PET-MAD-S 1.6 (machine-learned potential) gives CdHg₂Te₃ in C2 a cell volume per atom of 33 Å³/atom.

MACE-MPA-0+D3(BJ) (machine-learned potential) predicts that magnesium indium selenide (MgIn₂Se₄) in R3̄m has a cell volume per atom of 27 Å³/atom.

GGA-PBEsol gives NbInO₂S₂ in P2₁ (-0.8% isotropic strain within the (001) plane) a cell volume per atom of 16 Å³/atom.

PBE+D3(BJ) gives In2SeS in Pm (Pm order with 56% unlike pairs) a cell volume per atom of 28 Å³/atom.

PET-OMAD-S (machine-learned potential) predicts that Mo₂W in P3̄m1 has a cell volume per atom of 15 Å³/atom.

In the lab, NbN (P63/mmc) shows a volume of 10.55 Å³/atom (diffraction). GGA-PBEsol gives delta′-niobium nitride in P6₃/mmc (NiAs-type input structure) a cell volume per atom of 11 Å³/atom.

GGA-PBE predicts that Fe₃SSe₂ in P3̄m1 has a cell volume per atom of 15 Å³/atom.

MACE-MPA-0+D3(BJ) (machine-learned potential) predicts that BaCsI₃ in Pnma (uniaxially strained by -0.75% along [001]) has a cell volume per atom of 48 Å³/atom.

GGA-PBE gives Nb₂TaN₃ in Pmn2₁ (+1.6% isotropic strain within the (001) plane) a cell volume per atom of 11 Å³/atom.

MACE-MPA-0 (machine-learned potential) predicts that Ta2W3Ge2Si8 in Fmm2 has a cell volume per atom of 14 Å³/atom.

GGA-PBEsol predicts that AlScLa₂O₆ in C2/m (+1.5% isotropic strain within the (100) plane) has a cell volume per atom of 12 Å³/atom.

When Se (P3121) is measured, the volume is 26.10 Å³/atom (diffraction). PET-MAD-S 1.6+D3(BJ) (machine-learned potential) predicts that selenium (Se) in P3₁21 (remark: doubtful: it relaxed to a cell whose proportions differ from the given one's by over 8%) has a cell volume per atom of 28 Å³/atom.